{"compound": "AgSn₃", "space_group": "Pm3̄m, No. 221", "method": "SevenNet-0 (machine-learned potential)", "volume per atom [Å^3/atom]": 25.3}
{"compound": "TaPtS₂Se₂", "space_group": "C2/m, No. 12", "method": "r2SCAN+rVV10", "volume per atom [Å^3/atom]": 21.7}
{"compound": "alpha-CdSO4", "space_group": "Pmn21", "method": "AM05", "volume per atom [Å^3/atom]": 12.4, "observed": "volume 12.12 Å³/atom (diffraction)"}
{"compound": "PtSn₂", "space_group": "P3̄m1, No. 164", "method": "r2SCAN+rVV10", "volume per atom [Å^3/atom]": 22.9, "observed": "PtSn2 (Fm-3m): volume 22.25 Å³/atom (diffraction)"}
{"compound": "PtAu", "space_group": "R3̄m, No. 166", "method": "optB88-vdW", "volume per atom [Å^3/atom]": 16.8}
{"compound": "rutile tungsten(IV) oxide", "space_group": "P4₂/mnm, No. 136", "system": "under biaxial strain of -1.2% in the (001) plane", "method": "PET-OMAD-S (machine-learned potential)", "volume per atom [Å^3/atom]": 10.8, "observed": "unstrained WO2 (P21/c): volume 11.09 Å³/atom (diffraction)"}
{"compound": "ordered W₀.₅Mo₀.₅Se₁.₅Te₀.₅", "space_group": "Imm2, No. 44", "method": "PBE+D3(BJ)", "volume per atom [Å^3/atom]": 20.9}
{"compound": "CsMn₂P₂", "space_group": "I4/mmm, No. 139", "system": "nonmagnetic calculation", "method": "DFT (PBEsol)", "volume per atom [Å^3/atom]": 20.5, "observed": "CsMn2P2 (I4/mmm): volume 23.87 Å³/atom (diffraction)"}